CuAu-I Al0.5Ga0.5As was studied in MACE-MPA-0 (machine-learned potential), where its atomic volume equals 23.6 Å³/atom. Within r²SCAN+rVV10, CuCo2BiO4 (P-1) (remark: doubtful) is found to have a DOS within ~0.4 eV of E_F of 0.238 states/eV per atom. Within PBE+D3(BJ), a neutral Vac(Te) center in HfSeTe (P3m1) (27-atom host supercell) is found to have an average outward relaxation of the first-neighbor shell around the defect of 0.281 angstrom and a maximum host-atom displacement of 0.287 angstrom. Within DFT-PBE, α′-Ag3In (111) (Pm-3m) (d_slab = 7.2 Å) (remark: doubtful: it includes the strain energy of another functional's geometry) is found to have a surface energy γ of 0.54 J m⁻². Within DFT-r2SCAN, a neutral In vacancy in InGaAlSb3 (P3m1) (24-atom cell, from the pure elements) (remark: doubtful) is found to have a defect formation energy of 2.24 eV. Within PBE0@PBE, bismuth disulfide (001) (C2/m) (d_slab = 13.2 Å) is found to have a theoretical electronic band gap of 2.42 eV. In the lab, BiS2 (monoclinic high-pressure phase, C2/m) shows a band gap of 1.1 eV (powder, UV-Vis-NIR spectroscopy). Within MACE-MPA-0 (machine-learned potential), a Se(S) center (site 2 of 3) in Cu3BiS3 (P2_12_12_1) (1/12 substitution) is found to have a substitution energy of 0.11 eV. tetragonal silver gallium disulfide (110) (d_slab = 14.0 Å) was studied in DFT-PBEsol, where its electron affinity χ equals 4.43 eV. HfNbAl6 (C2/m) was studied in DFT-PBE, where its unit cell dimension a equals 9.612 angstrom, its unit-cell parameter b equals 3.891 angstrom and its c lattice constant equals 7.801 angstrom. A neutral Ge(i) center in germanium (32-atom supercell, referenced to the pure elements) was studied in DFT-PBEsol, where its defect formation energy equals 3.40 eV. A neutral Vac(C) center (site 3 of 4) in Zr2Ta5C7 (P-1) (28-atom supercell, referenced to the pure elements) was studied in PET-OMat-S (machine-learned potential), where its defect formation energy equals 0.53 eV. Within rVV10, titanium(IV) carbide (0001) (P6_3/mmc) (d_slab = 4.3 Å) is found to have an E_vac − E_VBM of 4.61 eV. A neutral C(Mo) center (site 1 of 2) in MoSi2C3 (P3m1) (48-atom host supercell) was studied in DFT-PBEsol, where its DOS within ~0.4 eV of E_F equals 0.249 states/eV per atom. Within PET-OMAD-S (machine-learned potential), ordered Cd0.5Hg0.5Te (11-20) (P3m1) (d_slab = 4.5 Å) is found to have a surface energy γ of 0.17 J m⁻². θ-aluminum(III) oxide (100) (C2/m) (d_slab = 5.8 Å) was studied in PBE0@PBE, where its theoretical min. direct gap equals 6.756 eV. Experiment gives bulk Al2O3 (α, R-3c) a band gap of 8.8 eV (300 K). TiGeO4 (010) (Cmmm) (d_slab = 6.5 Å) was studied in DFT-PBE, where its surface energy γ equals 0.56 J m⁻².